First-principles data

NiSe (R-3m), on the lattice of NiTe | BEEF-vdW | softest optical mode frequency at q = 0 (negative if unstable): 81.84 cm^-1
orthorhombic Cu2GeS2Te (Imm2), +1% uniaxial strain along [010] | HSE12s | theoretical E_gap: 1.13 eV
Co2AlGa2 (P-3m1) | DFT (PBEsol) | theoretical E_gap: 0.00 eV
rhombohedral GaAlO2 (R-3m), -1.2% uniaxial strain along [1-100] | DFT (PBEsol) | softest optical mode frequency at q = 0 (negative if unstable): 108.7 cm^-1
InGa2Sb2As (Imm2) | DFT (r2SCAN) (remark: without LO-TO splitting) | highest Γ-point phonon frequency: 249 cm^-1
orthorhombic PtNO2F6 (Cmmm), at 6 GPa | optPBE-vdW | V/N: 11.5 A^3/atom
cubic FeSc3N (Pm-3m) | PBEsol+DMFT | largest persistent d-electron local moment in the paramagnet: 1.797 Bohr magnetons | maximum short-time (τ = 0) d-shell moment: 2.378 Bohr magnetons | ratio of the quasiparticle effective mass to the band mass: 3.075
tetragonal Pb3SnSe4 (P4/mmm) | DFT (r2SCAN) | unit-cell parameter a: 4.343 angstrom | unit-cell edge length c: 12.28 angstrom | density: 7.571 g/cc | mean distance to the closest neighbouring atom: 3.047 angstrom
AlB2-type HfB2 (P6/mmm), +2.25% biaxial strain in the (10-10) plane | WC | V/N: 10.2 A^3/atom [lab value: unstrained HfB2 (P6/mmm): volume = 9.90 Å³/atom (diffraction)]
tetragonal LaVO4 (I41/amd) | SCAN0 | theoretical E_g (direct): 5.625 eV
triclinic TaTiW8 (P-1) | DFT (r2SCAN) | V/N: 16.0 A^3/atom
orthorhombic NiCu2Al3 (Cmmm), on the lattice of PtCu2Al3 | SCAN | density of electronic states g(E) within roughly 0.2 eV on either side of the Fermi level: 0.250 states/eV per atom
tetragonal TiAg5 (P4/mmm) | PET-OMat-S (machine-learned potential) (remark: without LO-TO splitting) | highest Γ-point phonon frequency: 206 cm^-1
orthorhombic CuIrGeS4 (Imma) | optB88-vdW | theoretical E_g (direct): 0.701 eV
tetragonal Pb4CdS5 (I4/m) | PET-OMat-S (machine-learned potential) | formation energy from the elements: -0.53 eV/atom
rhombohedral AlGaN2 (R3m), -1.6% biaxial strain in the (0001) plane | PET-OMAD-S+D3(BJ) (machine-learned potential) | strain-induced change in total energy: 8.016 meV atom⁻¹ | average in-plane stress (σ_xx + σ_yy)/2 (tensile > 0): -7.659 GPa
tetragonal TiRh4Zn2Ga (P4/mmm) | hybrid DFT (HSE06) | theoretical E_gap: 0.00 eV
orthorhombic Mg5S3SeTe (Imm2) | hybrid DFT (HSE06) | electron effective mass m*: 0.27 mₑ
RhCu3 (Cmmm) | PET-OMat-S (machine-learned potential) | softest optical mode frequency at q = 0 (negative if unstable): 82.86 cm^-1
monoclinic PbCd4S3Se2 (C2/m) | DFT (PBEsol) | V/N: 21.8 A^3/atom
rhombohedral BeHg3S2Te2 (R3m) | SCAN (remark: doubtful: it includes the strain energy of another functional's geometry) | formation energy from the elements: -0.25 eV/atom
tetragonal V2AgGa (P4/mmm) | MACE-MPA-0 (machine-learned potential) (remark: without LO-TO splitting) | highest Γ-point phonon frequency: 216 cm^-1
rhombohedral FrFeF6 (R-3), on the lattice of FrOsF6 | DFT (r2SCAN) | theoretical E_gap: 2.41 eV
rhombohedral CdZnSe2 (R3m), +2% biaxial strain in the (0001) plane | hybrid DFT (HSE06) | theoretical E_g (direct): 1.676 eV | strain-induced change in total energy: 5.758 meV atom⁻¹ | average in-plane stress (σ_xx + σ_yy)/2 (tensile > 0): 1.892 GPa [lab value: unstrained CdZnSe2 (alloy, F-43m): band gap = 2.1 eV (experimental value quoted from Adachi's 2009 compilation)]